fcc ruthenium monohydride, Mn_{Ru}, 1/16 substitution by PBEsol+DMFT => largest lasting moment of a d shell in the paramagnet 2.671 μB, largest instantaneous moment of a d shell 3.128 μB
Ba2LaRuO6 [P-1], Br_{O} (site 3 of 3), 1/18 substitution by r²SCAN (remark: not the ground state) => net spin moment of the cell 8 μB, largest spin moment on one atom 1.765 μB
YNi2Ga [R-3m] by MACE-MPA-0 (machine-learned potential) (remark: without LO-TO splitting) => highest zone-center phonon 248 cm-1
Hf3ZrO [Pm-3m] by LDA => density of states within about 0.4 eV of the Fermi level 0.786 states/eV per atom
YAu2Al4Si [P4/nmm], Cu substituting for Au (5-fold site), 1 in 8 by HSE12 => density of states within about 0.4 eV of the Fermi level 0.169 states/eV per atom
Sr2H3B5O11 [C2], neutral V_{B} (site 1 of 3), 42-atom host supercell by r²SCAN => net spin moment of the cell 3 μB, largest spin moment on one atom 0.560 μB
Al2GaB3N6 [P31m] by AM05 (remark: doubtful: it includes the strain energy of another functional's geometry) => energy of mixing from AlBN2 and GaBN2 in the P3m1 structure -1.106 meV/atom
Y3AgAl3Ge2 [P-62m], (10-10) slab, t_film = 6.0 Å by r²SCAN => surface energy 1.15 J/m2
Ga5N2As2Sb [R3m], Sn substituting for As (site 1 of 2), 1 in 8 by LDA (remark: doubtful: it includes the strain energy of another functional's geometry) => substitution energy 1.47 eV
Sn2GeTe2Se2 [C2/m] by AM05 (remark: doubtful: it includes the strain energy of another functional's geometry) => energy of mixing from Sn2GeTe4 and Sn2GeSe4 in the C2/m structure 18.90 meV/atom
Hf3TaNb2C6 [C2/m], (010) slab, t_film = 14.4 Å by HSE06 => theoretical band gap 0.00 eV
antiperovskite copper palladium nitride, B_{N}, 1/7 substitution by HSE12s => density of states within about 0.4 eV of the Fermi level 0.131 states/eV per atom
IrRh2Co5 [I4/mmm] by MACE-MPA-0 (machine-learned potential) => shear modulus (Hill average) 121.5 GPa, Young's modulus (Hill average) 309.5 GPa, elastic constant C11 410.8 GPa, elastic constant C12 97.10 GPa, elastic constant C13 175.2 GPa, elastic constant C33 331.2 GPa
stannite Cu2HgSnSe4 [I-42m], Mg substituting for Sn, 1 in 4 by MACE-MPA-0 (machine-learned potential) => substitution energy -0.98 eV
Ba2AuSb, slab model of the (110) surface, film thickness ~12 Å, plane indexed on the ordered lattice, As replacing the outermost Sb atoms by HSE06 => theoretical band gap 0.82 eV
Pd2Au2Cu [C2/m], (110) slab, t_film = 3.5 Å by r²SCAN => work function 4.41 eV
Cd3Zn2SeS4 [Cm] by HSE06 => theoretical band gap 1.80 eV
CsAlTe2 [C2/c], P_{Te}, 1/24 substitution by HSE06 => lattice constant a 8.424 Å, lattice constant b 13.50 Å, lattice constant c 6.530 Å, mean distance from the doped site to its 2 nearest neighbours 2.355 Å, change in volume per atom -0.519 %
TiCr2 [Fd-3m], As_{Cr}, 1/16 substitution by r²SCAN+rVV10 => substitution energy -1.60 eV
Mg4YCu [Cmmm], Mn_{Mg} (site 6 of 6), 1/32 substitution by vdW-DF-C09 (remark: doubtful: it includes the strain energy of another functional's geometry) => substitution energy 1.34 eV
MnPdTe [R3m], substitutional vanadium impurity at the Mn site, 1/8 substitution by r²SCAN => density of states within about 0.4 eV of the Fermi level 0.155 states/eV per atom, spin polarisation near the Fermi level -52.16 %, net spin moment of the cell 1.992 μB, largest spin moment on one atom 4.308 μB
Zr2Ti3Al [P-62c], neutral Al_{Zr}, 36-atom host supercell by r²SCAN => density of states within about 0.4 eV of the Fermi level 1.091 states/eV per atom
MgO (magnesia) [Cm] by PBEsol => volume 11.9 Å³/atom [lab value: MgO (Fm-3m): volume = 9.35 Å³/atom (300 K, diffraction)]
TaVB3 [Cmcm], neutral v_{V}, 50-atom host supercell by MS-PBEl => density of states within about 0.4 eV of the Fermi level 0.284 states/eV per atom
NbMoHfTiO8 [P2] by LDA => density of states within about 0.4 eV of the Fermi level 0.344 states/eV per atom, spin polarisation near the Fermi level 52.82 %, largest spin moment on one atom 1.256 μB
Ta3In [Pm-3n] by SevenNet-0 (machine-learned potential) => volume 19.0 Å³/atom
AgIBr2 [C2/m], (100) slab, t_film = 3.7 Å by r²SCAN => surface energy 0.11 J/m2
CoBr2 (cobalt bromide) [P-3m1] by HSE12 => magnetic moment 1.00 μB/atom
AgCu4AuSn2 [Amm2], neutral Sn_{Cu} (site 1 of 2), 32-atom host supercell by r²SCAN+SOC => density of states within about 0.4 eV of the Fermi level 0.257 states/eV per atom
In5AlAs4Sb2 [P1], neutral As vacancy (site 4 of 4), 24-atom cell, from the pure elements by r²SCAN => formation energy 3.00 eV
AgIn [P21/m], (100) slab, t_film = 9.7 Å by PBEsol => work function 4.16 eV
Ca2CdAsSb [Cmc21], (100) slab, t_film = 8.8 Å by rSCAN => theoretical band gap 0.83 eV